{"formula": "HfSSe", "sg": "P21/m, no. 11", "xc": "DFT-LDA", "volume [Å³/atom]": 21.8}
{"formula": "h-scandium mononitride", "sg": "P63/mmc, no. 194", "xc": "GLLB-SC", "calculated band gap [eV]": 1.85, "measured": "ScN (Fm-3m): band gap 0.9 eV"}
{"formula": "NiIn3", "sg": "Immm, no. 71", "xc": "PET-OMat-S (machine-learned potential)", "volume [Å³/atom]": 21.8}
{"formula": "AlBN2", "sg": "R3m, no. 160", "case": "-1% biaxial strain in the (0001) plane", "xc": "WC", "mean electron effective mass [m_e]": 0.42}
{"formula": "cobalt aluminide (CoAl)", "sg": "R-3m, no. 166", "case": "-0.5% biaxial strain in the (0001) plane", "xc": "r2SCAN+rVV10", "net magnetic moment [μB/atom]": 0.84}
{"formula": "WMo3", "sg": "P2/m", "case": "+1.5% biaxial strain in the (001) plane, other dimensions held", "xc": "DFT (PBEsol)", "mean distance to the nearest neighbour [Å]": 2.718, "shortest distance from Mo to its first shell of neighbours [Å]": 2.715, "longest distance from Mo to its first shell of neighbours [Å]": 2.761}
{"formula": "BaLi2", "sg": "P6/mmm", "xc": "PBE+D3", "calculated band gap [eV]": 0.00}
{"formula": "silver metaphosphate (AgPO3)", "sg": "Fd-3m, no. 227", "xc": "r2SCAN meta-GGA", "Poisson's ratio (Hill average)": 0.307, "longitudinal speed of sound in a polycrystal [km/s]": 7.608, "transverse speed of sound in a polycrystal [km/s]": 4.016, "elastic Debye temperature [K]": 627.4}
{"formula": "tantala (Ta2O5)", "sg": "Cmmm, no. 65", "xc": "DFT (PBE)", "longest distance from O to its first shell of neighbours [Å]": 2.224}
{"formula": "ordered In0.5Al0.5P0.5Sb0.5", "sg": "Pm, no. 6", "xc": "HSE06@PBE", "calculated band gap [eV]": 0.83}
{"formula": "stannous oxide (SnO)", "sg": "P63mc, no. 186", "xc": "SevenNet-0 (machine-learned potential)", "remark": "doubtful: it includes the strain energy of another functional's geometry", "energy relative to the Cmc21 structure [meV/atom]": 295.4}
{"formula": "ordered TaMoGe1.5Si2.5", "sg": "Amm2, no. 38", "case": "on the lattice of V2Mo2Ge3Si5", "xc": "DFT (PBE)", "calculated band gap [eV]": 0.00}
{"formula": "Fe3Pt2Co3", "sg": "P-4m2, no. 115", "case": "-1% biaxial strain in the (001) plane", "xc": "DFT (PBEsol)", "net magnetic moment [μB/atom]": 1.73}
{"formula": "Li2BiNbO6", "sg": "R3, no. 146", "xc": "DFT (PBEsol)", "formation energy [eV/atom]": -1.97}
{"formula": "Zn3SSe2", "sg": "I-4m2, no. 119", "xc": "PBE0", "calculated band gap [eV]": 3.41}
{"formula": "Ta2Nb2TeSe7", "case": "sheet", "xc": "DFT-LDA", "density of states within about 0.2 eV of the Fermi level [states/eV per atom]": 0.645}
{"formula": "rock-salt ZrN", "sg": "Fm-3m", "xc": "DFT (PBEsol)", "elastic constant C44 [GPa]": 120.4, "Poisson's ratio (Hill average)": 0.255, "longitudinal speed of sound in a polycrystal [km/s]": 8.060, "transverse speed of sound in a polycrystal [km/s]": 4.620, "elastic Debye temperature [K]": 671.0, "measured": "C44 138 GPa (rock salt), Poisson's ratio 0.25, Debye temperature 515 K (calorimetric, heat capacity)"}
{"formula": "Rb4CuBiBr3", "sg": "P-6m2, no. 187", "xc": "RPBE", "formation energy [eV/atom]": -1.14}
{"formula": "KSrIn3P4", "sg": "P-43m, no. 215", "xc": "MACE-MPA-0 (machine-learned potential)", "remark": "without LO-TO splitting", "highest zone-center phonon frequency [cm-1]": 370}
{"formula": "Hf3SnO8", "sg": "P-43m", "case": "at 5 GPa", "xc": "DFT-LDA", "calculated smallest direct gap [eV]": 4.166}
{"formula": "ordered GaSe0.5S0.5", "case": "two-dimensional (2D) nanosheet", "xc": "HSE06@PBE", "calculated band gap [eV]": 2.85}
{"formula": "GaAl2N3", "sg": "P3m1, no. 156", "xc": "DFT (PBEsol)", "density [g/cm³]": 4.256, "mean distance to the nearest neighbour [Å]": 1.901, "lattice constant a [Å]": 3.124, "lattice constant c [Å]": 7.650, "mean distance from the N site to its 4 nearest neighbours [Å]": 1.913}
{"formula": "ordered Mg0.2Zn0.8O", "sg": "P3m1, no. 156", "case": "P3m1 order with 20% unlike pairs", "xc": "MACE-MPA-0 (machine-learned potential)", "volume [Å³/atom]": 12.4}
{"formula": "Ba2TiTaO6", "sg": "P4/mmm, no. 123", "case": "-3% biaxial strain in the (001) plane, other dimensions held", "xc": "DFT (PBEsol)", "mean distance to the nearest neighbour [Å]": 2.123, "shortest distance from O to its first shell of neighbours [Å]": 1.956, "longest distance from O to its first shell of neighbours [Å]": 2.029}